DFT results

1. Nb₂CN (space group Pm, no. 6): r2SCAN+rVV10 density of states within about 0.4 eV of the Fermi energy 0.339 states/eV per atom
2. Cu₃TeS₃Cl (space group R3m, no. 160): AM05 cell volume per atom 19.8 Å^3/atom [observed: volume = 20.34 Å³/atom (293 K, diffraction)]
3. Bi3SbTe6, neutral Te vacancy (site 1 of 6) in a sheet, 20-atom cell, from the pure elements: DFT (LDA) (remark: doubtful: it includes the strain energy of another functional's geometry) E_f 1.40 eV
4. Al3N2P (space group P3m1): SevenNet-0 (machine-learned potential) incompressibility 126 GPa
5. C15 YRh₂, neutral B interstitial (Bᵢ), 24-atom cell, Rh-rich: DFT-PBE (remark: doubtful: it includes the strain energy of another functional's geometry) E_f 1.73 eV
6. Ti2CN (space group R-3m), neutral H interstitial, 28-atom cell, from the pure elements: DFT (LDA) (remark: doubtful: it includes the strain energy of another functional's geometry) E_f 1.16 eV
7. W₂MoReSe₈ (space group Pmm2, no. 25), Se-site Cl (Cl_Se) (site 1 of 4), 1 in 16: vdW-DF density of states within about 0.4 eV of the Fermi energy 0.381 states/eV per atom
8. CoNiCu (space group P3m1, no. 156): MACE-MPA-0 (machine-learned potential) incompressibility 172 GPa
9. hafnium germanate (space group I4̄m2, no. 119): SevenNet-0 (machine-learned potential) cell volume per atom 12.7 Å^3/atom [observed: HfGeO4 (I41/a): volume = 10.34 Å³/atom (diffraction)]
10. ScSbSe₂Te (space group R3m, no. 160): PBE+D3(BJ) enthalpy of formation -0.82 eV/atom
11. AgInTe2 (space group I-42d), (110) surface, 9.1 Å film: WC calculated bandgap energy 1.06 eV [observed: bulk AgInTe2 (chalcopyrite, I-42d): band gap = 0.95 eV]
12. BaCdAlSi₂ (space group P3m1, no. 156), neutral missing Si atom (v_Si) (next to 1 Al and 3 Cd), 30-atom cell: AM05 (remark: doubtful) density of states within about 0.4 eV of the Fermi energy 0.400 states/eV per atom
13. MgCdZn₂O₄ (space group Pm, no. 6): DFT-PBEsol length of lattice vector a 5.666 Å, b 3.316 Å, unit cell dimension c 5.714 Å
14. (101) TlSe-type thallium indium diselenide surface, 5.2 Å film: DFT-PBEsol mean nearest-neighbor separation 2.755 Å, film thickness (nucleus to nucleus) 4.183 Å, separation of the closest pair of atoms 2.601 Å
15. (112̄0) TaPbSe₂ surface (space group P6̄m2, no. 187), 3.5 Å film: DFT-PBE vacuum work function 4.46 eV
16. C14 Laves phase MgZn₂: DFT-r2SCAN (remark: doubtful: the k-mesh, or the interpolation on it, may be too coarse) length of lattice vector a 5.153 Å, unit cell dimension c 8.372 Å [observed: a = 5.21, c = 8.54 Å (MgZn2 type (C14))]
17. (100) hafnium oxide surface (space group C2/m, no. 12), 12.6 Å film: DFT-PBE surface energy γ 1.58 J/m²
18. (010) Sc₅InN₆ surface (space group Cmmm, no. 65), 20.5 Å film: DFT-PBE electron affinity 3.57 eV
19. (101̄0) α-sodium disulfide surface (space group P6̄2m, no. 189), 4.4 Å film: DFT-HSE06 calculated direct band gap 2.450 eV
20. (010) PdNi₃ surface (space group P2₁/m, no. 11), 5.4 Å film: SevenNet-l3i5 (machine-learned potential) surface energy γ 1.87 J/m²
21. marcasite-type ruthenium diantimonide, neutral interstitial Sb (Sbᵢ), 24-atom cell: revTPSS calculated occupied-unoccupied gap 0.000 eV
22. (100) In₂AlSb₃ surface (space group I4̄m2, no. 119), 6.8 Å film: DFT-r2SCAN electron affinity 4.54 eV
23. (112̄0) CsRbH₂ surface (space group R3̄m, no. 166), 10.7 Å film: DFT-HSE06 calculated direct band gap 2.836 eV
24. Rb2CdICl3 (space group Immm): PBE+D3(BJ) (remark: doubtful: the cell and its end members may not have kept one structure) energy relative to the composition-weighted average of Rb₂CdCl₄ and Rb₂CdI₄ in their I4/mmm forms 54.00 meV atom⁻¹
25. TaNbTe₈ (space group P422, no. 89): PET-OMat-S (machine-learned potential) cell volume per atom 30.0 Å^3/atom
26. Sn₃SiGe₄ (space group P4̄3m, no. 215): revPBE density of states within about 0.4 eV of the Fermi energy 0.050 states/eV per atom
27. SnSiO₄ (space group P4̄2₁m, no. 113), neutral missing Si atom (v_Si), 24-atom cell, from the pure elements: SCAN (remark: doubtful: it includes the strain energy of another functional's geometry) E_f 14.37 eV
28. SrCa₂AsBr₃ (space group P4/mmm, no. 123): DFT-r2SCAN cell volume per atom 31.6 Å^3/atom
29. (110) chalcopyrite copper gallium diselenide surface, 3.9 Å film: HSE06+D3(BJ) calculated bandgap energy 2.90 eV [observed: bulk CuGaSe2 (chalcopyrite, I-42d): band gap = 1.65 eV]
30. (001) C49 titanium disilicide surface (space group Cmcm, no. 63), 5.4 Å film: DFT (LDA) (remark: doubtful) density of states within about 0.2 eV of the Fermi energy 0.489 states/eV per atom
31. rhombohedral molybdenum disulfide, nanosheet, 1 layer: PBE+D3(BJ) cleaving energy 0.53 J/m²
32. MoCoSi (space group F4̄3m, no. 216): DFT-PBEsol largest atomic spin magnetic moment 0.413 μB